{"formula": "thallium tantalum oxide (TlTaO4)", "sg": "No. 13", "xc": "r2SCAN", "formation energy [eV per atom]": -2.16}
{"formula": "intermetallic ScTi3Ni3Pt9", "sg": "No. 123", "xc": "r2SCAN", "mean atomic volume [Å³ per atom]": 14.4}
{"formula": "BaCaSi2N4", "sg": "No. 57", "xc": "r²SCAN+rVV10", "density [g/cm³]": 4.35, "cohesive energy [eV per atom]": 5.57}
{"formula": "Zr6TaIn3C6Bi2", "sg": "No. 164", "case": "face: (0 1 8)", "xc": "r²SCAN+rVV10", "weighted surface energy γ̄ (Wulff shape) [J/m^2]": 0.55, "area fraction of the dominant facet family in the Wulff shape [%]": 70, "particle flatness (Wulff model)": 5.38, "particle elongation (Gibbs–Wulff construction)": 1, "ECS sphericity": 0.56, "formation energy E_f of 5 nm NPs [eV per atom]": -0.599}
{"formula": "Li2NiGe", "sg": "F-43m", "case": "(111) surface", "xc": "RPBE", "RPBE-calculated hydrogen adsorption energy ΔE_H* [eV]": -0.31}
{"formula": "intermetallic Ta5Rh29Pt6", "sg": "No. 187", "xc": "PBEsol", "formation energy [eV per atom]": -0.30}
{"formula": "Pb2O3", "sg": "P21/c", "xc": "r2SCAN", "bulk elastic modulus [GPa]": 78}
{"formula": "Cs2SiTe3", "sg": "No. 12", "xc": "HSE06", "calculated minimum direct band gap [eV]": 1.93, "calculated band gap with SOC [eV]": 1.79}
{"formula": "cobalt iron silicide (Co2FeSi)", "sg": "No. 63", "xc": "r2SCAN", "mean atomic volume [Å³ per atom]": 11.0}
{"formula": "barium calcium indium oxide (Ba2CaIn2O6)", "sg": "No. 139", "case": "(001)-oriented surface", "xc": "r2SCAN", "VBM depth below vacuum [eV]": 3.94}
{"formula": "intermetallic RuIrZn6", "sg": "No. 63", "xc": "r2SCAN", "mean atomic volume [Å³ per atom]": 13.5}
{"formula": "hafnium zirconium nitride (HfZr2N4)", "sg": "No. 63", "xc": "r2SCAN", "bulk elastic modulus [GPa]": 238}
{"formula": "calcium cadmium oxide (CaCdO2)", "sg": "No. 227", "xc": "HSE06", "calculated band gap Eg [eV]": 3.42, "experimental value": "Cd0.5Ca0.5O (alloy, Fm-3m): optical gap 2.83 eV"}
{"formula": "rubidium lithium oxide (RbLiO)", "sg": "No. 62", "case": "(001)-oriented surface", "xc": "HSE06, as a correction to r²SCAN", "HSE06 E_vac − E_VBM at the most stable surface [eV]": 2.57, "EA (HSE06) [eV]": -1.22}
{"formula": "Sn3O2I2", "sg": "No. 62", "xc": "r²SCAN+rVV10", "magnetic moment per atom [μ_B/atom]": 0.00}
{"formula": "zinc cobalt selenide (Zn3CoSe4)", "sg": "No. 115", "xc": "r2SCAN", "magnetic moment per atom [μ_B/atom]": 0.00}